| crystal | space group | case | functional | remark | result | experiment |
|---|---|---|---|---|---|---|
| AlAs | No. 216 | on the lattice of AlP | GGA-PBE | without LO-TO splitting | ω$_{max}$(Γ) 397 1/cm | unstrained AlAs (zinc blende, F-43m): highest zone-centre phonon 363 cm⁻¹ (Raman) |
| Nb$_2$W$_3$C$_2$N$_3$ | No. 187 | -2% biaxial strain in the (0001) plane | MACE-MPA-0 (machine-learned potential) | - | volume 10.2 Å3/atom | - |
| GeZrO$_3$ | No. 221 | on the lattice of SnZrO3 | GGA-PBEsol | - | calculated direct band gap 1.784 eV | - |
| 3R-MoTe$_2$ | - | - | optB88-vdW | - | directional harmonic mean hole mass ⟨1/m$_h$*⟩⁻¹ 1.322 mₑ | - |
| ordered GaP$_{0.5}$As$_{0.5}$ | No. 115 | +1% biaxial strain in the (100) plane | PW91 | - | volume 23.0 Å3/atom | - |
| Pb4 S1 Se1 Te2 | C2/m | - | LDA | - | shortest S nearest-neighbour distance 2.958 Å; maximum first-shell bond length around sulfur 2.963 Å | - |
| hexagonal LuFeO$_3$ | No. 185 | - | CHGNet 0.3.0 (machine-learned potential) | - | volume 12.3 Å3/atom | LuFeO3 (Pnma): volume 10.94 Å³/atom (diffraction) |
| rock-salt NbN | - | - | GGA-PBE | - | volume 10.7 Å3/atom | volume 10.57 Å³/atom (diffraction) |